DFT results

crystal & symmetry & system & method & remark & result & lab value \\
\hline
hexagonal molybdenum phosphide & - & - & PET-OMAD-S (machine-learned potential) & - & bulk modulus 218 GPa & bulk modulus = 213 GPa (WC-type hexagonal, powder, 300 K, high-pressure synchrotron XRD) \\
ZnTe & F-43m & +1% biaxial strain in the (001) plane & PET-OMAD-S (machine-learned potential) & - & volume 28.2 Å³ per atom & unstrained ZnTe (F-43m): volume = 28.08 Å³/atom (diffraction) \\
B2 RhGa & Pm-3m & - & optB88-vdW & without LO-TO splitting & highest zone-center phonon frequency 171 cm⁻¹ & - \\
MnP-type nickel monosilicide & - & - & DFT (LDA) & - & density of states within about 0.2 eV of the Fermi level 0.247 states/eV per atom & - \\
AlB2-type tantalum diboride & P6/mmm & applied [1-100]–[0001] shear of +1.8% & PBEsol+SOC & - & density of states within about 0.2 eV of the Fermi level 0.320 states/eV per atom; mean Fermi velocity 8.706 10⁵ m/s & - \\
TaV & Pm-3m & - & DFT-PBEsol & - & volume 15.4 Å³ per atom & - \\
3C-silicon carbide & - & - & DFT (r2SCAN) & - & hole mass (harmonic mean over directions) 0.465 m_e & hole mass = 0.45 m_e (3C) \\
TiZrNb2N4 & P4mm & - & DFT-PBEsol & - & calculated band gap 0.00 eV & - \\
AlRu2Nb3 & P4/mmm & - & DFT-PBEsol & - & density 8.812 g/cm³; mean distance to the nearest neighbour 2.731 Å; lattice constant a 2.980 Å; lattice constant c 10.77 Å; mean distance from the Nb site to its 12 nearest neighbours 2.841 Å & - \\
NaCl-type lanthanum monotelluride & - & (111)-plane biaxial strain: -1.5% & DFT (r2SCAN) & - & density of states within about 0.2 eV of the Fermi level 0.671 states/eV per atom; mean Fermi velocity 6.583 10⁵ m/s; energy relative to the unstrained cell 2.017 meV/atom; mean in-plane stress, positive in tension -0.651 GPa & - \\
AlB2-type vanadium diboride & P6/mmm & - & DFT-PBEsol & - & density of states within about 0.4 eV of the Fermi level 0.387 states/eV per atom; shear modulus (Hill average) 257.2 GPa; Young's modulus (Hill average) 599.9 GPa; elastic constant C11 713.1 GPa; elastic constant C12 125.7 GPa; elastic constant C13 132.4 GPa & Young's modulus = 510 GPa \\
ε-titanium hydride & I4/mmm & at 5 GPa & DFT (r2SCAN) & - & volume 6.9 Å³ per atom & TiH2 (I4/mmm) at ambient pressure: volume = 7.25 Å³/atom (diffraction) \\